DFT (PBEsol) run on PZT 50/50 in No. 25, 5 GPa finished: calculated lowest direct bandgap = 2.300 eV
DFT (r2SCAN) run on ordered GaSe0.5S0.5, two-dimensional (2D) nanosheet (remark: without LO-TO splitting) finished: highest phonon wavenumber at q = 0 (without LO–TO splitting) = 340 1/cm
PET-MAD-S 1.6+D3(BJ) (machine-learned potential) run on Bi3Te2Se in P3m1, -2.4% biaxial strain in the (0001) plane finished: ΔE vs. the undeformed cell = 6.285 meV per atom, mean in-plane stress σ∥ (positive = tensile) = -1.295 GPa
AM05 run on AgTlI2 in No. 140 finished: calculated VBM–CBM gap = 1.3 eV
HSE06@PBE run on beryllium chloride in No. 164, ε_[1-100] = +0.8%, uniaxial finished: calculated lowest direct bandgap = 7.669 eV
DFT (PBE) run on NiAg2Hg in No. 12, (100) in-plane biaxial strain of -0.8% finished: largest Hg–ligand distance in the first coordination shell = 3.043 Å, strain perpendicular to the (100) plane = 1.117 %
MACE-MPA-0 (machine-learned potential) run on C15 ZrFe2 in No. 227, ε_[110] = -1.5%, uniaxial finished: average volume per atom = 15 A^3/atom [measured: unstrained ZrFe2 (Fd-3m): volume 14.83 Å³/atom (diffraction)]
DFT (PBE) run on SrPbTiSnS6 in No. 216 finished: average volume per atom = 24 A^3/atom
DFT (PBEsol) run on AgCu5Sn2 in No. 6 finished: unit cell dimension a = 4.870 Å, unit cell dimension b = 4.347 Å, unit-cell edge length c = 5.533 Å, D_calc = 9.400 g/cm^3, mean nearest-neighbour (NN) spacing = 2.636 Å, lattice angle β of the conventional cell = 91.00 °
DFT (PBE) run on tetragonal hafnium oxide, 7.5 GPa (remark: without LO-TO splitting) finished: highest phonon wavenumber at q = 0 (without LO–TO splitting) = 680 1/cm [measured: HfO2 (monoclinic, P21/c) at ambient pressure: highest zone-centre phonon 774 cm⁻¹ (highest Raman-active mode, Raman spectroscopy)]
PET-OMat-S+D3(BJ) (machine-learned potential) run on ordered Hf0.5Zr0.5O2 in No. 164 finished: average volume per atom = 14 A^3/atom
DFT (r2SCAN) run on ordered ReSe0.25Te1.75 in No. 156 finished: net magnetic moment μ = 0.3 μ_B/atom
DFT (LDA) run on AgTi3Se6 in P-3m1 finished: density of states N(E) averaged over approximately EF ± 0.2 eV = 0.463 states/eV per atom
DFT (PBE) run on silica in No. 139, 3 GPa (remark: doubtful) finished: directionally averaged hole effective mass (harmonic mean) = 2.048 mₑ
DFT (PBE) run on GeSi6C6Sn in No. 160 finished: minimum optical phonon frequency ω_min at the Γ point (imaginary modes negative) = 52.83 1/cm
DFT (PBEsol) run on Heusler MnCo2Sb finished: average Fermi velocity = 3.556 10⁵ m/s, largest atomic spin magnetic moment = 3.312 μB
PBE+U run on K9TiFe2F18 in No. 164 finished: enthalpy of formation = -3.1 eV/atom
DFT (LDA) run on MoCo in R-3m (remark: not the ground state; doubtful: it includes the strain energy of another functional's geometry) finished: ΔE relative to P4/mmm = 107.6 meV per atom
PET-OMat-S (machine-learned potential) run on Cd6S3SeTe2 in No. 156 finished: C44 = 9.13 GPa
PW91 run on wurtzite GaP in P63mc, +0.8% uniaxial strain along [11-20] finished: electron band mass = 0.18 mₑ [measured: unstrained GaP (zincblende, F-43m): electron mass 0.34 m_e]
rVV10 run on Ti2NbCo4Al5 in Pm, -1.5% biaxial strain in the (100) plane finished: density of states N(E) averaged over approximately EF ± 0.4 eV = 0.777 states/eV per atom
r²SCAN+rVV10 run on ThZn2 in P6/mmm finished: density of states N(E) averaged over approximately EF ± 0.2 eV = 0.982 states/eV per atom, average Fermi velocity = 3.592 10⁵ m/s
rev-vdW-DF2 run on CdI2-type iron(II) iodide finished: unit cell dimension a = 3.959 Å, unit-cell edge length c = 6.626 Å, D_calc = 5.717 g/cm^3, mean nearest-neighbour (NN) spacing = 2.801 Å, shortest center-to-vertex distance in the Fe coordination polyhedron = 2.801 Å, largest Fe–ligand distance in the first coordination shell = 2.801 Å [measured: a = 4.04, c = 6.74 Å (CdI2 type), density 5.31 g/cm³ (given as specific gravity)]
PET-OMat-S (machine-learned potential) run on Au5Ag6In3 in No. 156, (0001) in-plane biaxial strain of -1.5% finished: average volume per atom = 19 A^3/atom